Calculated properties

crystal, symmetry, system, functional, remark, result, measured
tetragonal LaLu₂Ag, "P4mm, No. 99", -, PET-OMat-S (machine-learned potential), -, volume 28.6 A^3/atom, -
monoclinic SbAsP₂, "Cm, No. 8", -, SCAN+rVV10, -, volume 25.5 A^3/atom, -
orthorhombic SrMg₂O₃, "Immm, No. 71", -, DFT (PBEsol), -, ΔHf -2.76 eV atom⁻¹, -
Sn2PbSiO8, C2/m, -, r2SCAN meta-GGA, -, mean distance d_avg of the 6 nearest atoms from the Pb site 2.156 Å, -
tetragonal Hf₂NiGa, "P4/mmm, No. 123", -, DFT (PBEsol), doubtful: two programs disagree under PBEsol, ρ0λ along c 11.70 10⁻¹⁶ Ω m², -
rhombohedral Zr₃Te₂Se, "R32, No. 155", -, DFT-LDA, -, ΔHf -1.14 eV atom⁻¹, -
cubic Zn₂Si, "Fm3̄m, No. 225", -, DFT (PBEsol), -, volume 16.4 A^3/atom, -
ε-Cu₃Sn, "Pmmn, No. 59", -, DFT (PBEsol), without LO-TO splitting, ω_max(Γ) 224 cm⁻¹, -
2H-WSe₂, -, P = 0.5 GPa, r2SCAN+D3(BJ), -, volume change -1.122 %, -
monoclinic Sn₂SSeTe₂, "C2, No. 5", -, vdW-DF3-opt1, -, ΔHf -0.21 eV atom⁻¹, -
monoclinic Pt₈PdAu₃, "C2/m, No. 12", -, DFT (PBEsol), -, N(E) within ~0.4 eV of EF 1.221 states/eV per atom; G_VRH 56.21 GPa; VRH-averaged elastic modulus E 156.7 GPa; highest Γ-point phonon frequency of the simulation cell 196.8 cm⁻¹; ΔE_mix vs. I4/mmm Pt₂Pd and I4/mmm Pt₂Au -1.819 meV/atom; ν_VRH 0.394, -
tetragonal Ag₂NaNbSe₄, "I4̄2m, No. 121", cell parameters taken from K₂NaNbSe₄, r2SCAN meta-GGA, -, lowest zone-center optical phonon frequency (negative if imaginary) -71.85 cm⁻¹, -
SiGe, P63mc, "+1% biaxial strain in the (10-10) plane, other dimensions held", DFT (PBEsol), without LO-TO splitting, ω_max(Γ) 399 cm⁻¹, "Si0.5Ge0.5 (diamond-type random alloy, Fd-3m): highest zone-centre phonon = 490 cm⁻¹ (film, 300 K, Raman scattering)"
orthorhombic Hg₂ZnSeTe₂, "Imm2, No. 44", -, SOGGA11, -, orientationally averaged effective hole mass (harmonic average) 0.124 m₀, -
cubic Li₂TlAs, "Fm3̄m, No. 225", cell parameters taken from Li₂TlSb, r2SCAN+D3(BJ), doubtful: the gap is so narrow that the bands may be crossed or inverted, calculated energy gap 0.10 eV, -
triclinic Bi₅SbWO₁₂, "P1, No. 1", +3% equibiaxial strain in (010), r2SCAN meta-GGA, -, "lowest zone-center optical phonon frequency (negative if imaginary) 55.79 cm⁻¹; orientationally averaged electronic relative permittivity εr,∞ 5.546; zero-frequency electronic refractive index (directional average) 2.355", -
tetragonal Mo₂RuAl, "P4mm, No. 99", -, r2SCAN+D3(BJ)-ATM, -, volume 14.6 A^3/atom, -
hexagonal TaC, "P6̄2m, No. 189", -, r2SCAN meta-GGA, -, mass per unit volume 13.22 g/cc; mean nearest-neighbour distance 2.162 Å; lattice parameter a 5.291 Å; cell length c 2.999 Å; mean distance d_avg of the 5 nearest atoms from the C site 2.187 Å, TaC (Fm-3m): density = 14.48 g/cm³ (theoretical (fully dense))
Mg2Y6Ga3Si, I4mm, -, r2SCAN+SOC, -, volume 24.0 A^3/atom, -
monoclinic Pb₂HgSeS₂, "C2/c, No. 15", -, MACE-MPA-0 (machine-learned potential), -, G_VRH 13.70 GPa; VRH-averaged elastic modulus E 34.57 GPa; ν_VRH 0.262; longitudinal sound velocity vl (polycrystalline) 2.379 km/s; S-wave velocity of the polycrystalline material 1.352 km/s; Debye characteristic temperature from elastic data 147.4 K, -
monoclinic Ga₇Sn₃, "C2/m, No. 12", -, PET-OMat-S (machine-learned potential), doubtful: it relaxed to a cell whose proportions differ from the given one's by over 8%, lowest zone-center optical phonon frequency (negative if imaginary) 29.14 cm⁻¹, -
hexagonal MoRu₂, "P6̄m2, No. 187", -, HSE06 hybrid DFT, -, N(E) within ~0.2 eV of EF 0.715 states/eV per atom, -
monoclinic Pb₄Sn₂S₂TeSe₃, "C2, No. 5", -, r2SCAN meta-GGA, -, volume 29.0 A^3/atom, -
trigonal Cd₃PbSTe₃, "P3m1, No. 156", -, BEEF-vdW, -, orientationally averaged effective hole mass (harmonic average) 0.372 m₀, -